First-principles data

Calculations on Li2CN2 in I4/mmm (+1% biaxial strain in the (001) plane, other dimensions held) with GGA-PBEsol (remark: without LO-TO splitting) yield a highest Γ-point phonon frequency of 2062 cm⁻¹. Experiment gives unstrained Li2CN2 (I4/mmm) a highest zone-centre phonon of 2035 cm⁻¹ (powder, diffuse-reflectance FTIR). With r²SCAN+rVV10, we obtain for PbGe2Cl6 in C2/m, No. 12 (-3% strain applied along the [100] axis) an effective mass of electrons of 0.52 m₀.